crystal	symmetry	case	theory	mean atomic volume [Å³/atom]	experiment
B2S2Te	I41md	-	PET-MAD-S 1.6 (machine-learned potential)	17.0	-
ordered SnS1.25Se0.75	Pm	Pm order with 50% unlike pairs	MACE-MPA-0+D3(BJ) (machine-learned potential)	23.4	-
Hf3VWC5	R3m	-	AM05	11.0	-
rock salt lanthanum monotelluride	Fm-3m	-	LAK	35.9	volume = 33.22 Å³/atom (diffraction)
Al8C3N4	R-3m	at 10 GPa	MACE-MPA-0 (machine-learned potential)	10.8	Al8C3N4 (R-3m) at ambient pressure: volume = 10.93 Å³/atom (diffraction)
ordered Si0.5Ge0.5	Cm	-	r2SCAN meta-GGA	21.3	-
In2B2N3P	Pmm2	-	DFT-LDA	14.4	-
ordered Sn0.5Ge0.5F4	C2/m	-	PET-MAD-S 1.6+D3(BJ) (machine-learned potential)	12.2	-